{"compound": "cubic perovskite SrTaO3", "method": "MACE-MPA-0 (machine-learned potential)", "energy of formation [eV per atom]": -3.02}
{"compound": "rock salt NbC", "space_group": "Fm-3m", "system": "+2.4% biaxial strain in the (001) plane", "method": "optB88-vdW", "volume [Å³ per atom]": 11.9, "observed": "unstrained NbC (Fm-3m): volume 11.16 Å³/atom (diffraction)"}
{"compound": "In4P2AsSb", "space_group": "R3m", "method": "MACE-MPA-0 (machine-learned potential)", "lowest optical phonon at the zone centre (negative if imaginary) [cm⁻¹]": 31.45}
{"compound": "Ge2SeTe", "space_group": "Cm", "method": "r2SCAN", "remark": "doubtful", "hole mass (harmonic mean over directions) [m_e]": 0.222}
{"compound": "YGaN2", "space_group": "P4/mmm", "method": "r2SCAN", "remark": "doubtful", "density of states within about 0.2 eV of the Fermi level [states/eV per atom]": 0.094}
{"compound": "NaLa2FeO6", "space_group": "R-3", "system": "-1% biaxial strain in the (11-20) plane", "method": "PBEsol", "remark": "doubtful", "hole mass (harmonic mean over directions) [m_e]": 1.204}
{"compound": "Zn5S4Se", "space_group": "R3m", "system": "-1.5% uniaxial strain along [11-20]", "method": "Stillinger-Weber (force field)", "energy relative to the unstrained cell [meV/atom]": 1.076, "uniaxial stress, positive in tension [GPa]": -1.139}
{"compound": "A15 V3Ge", "space_group": "Pm-3n", "method": "PBEsol", "lowest optical phonon at the zone centre (negative if imaginary) [cm⁻¹]": 129.6}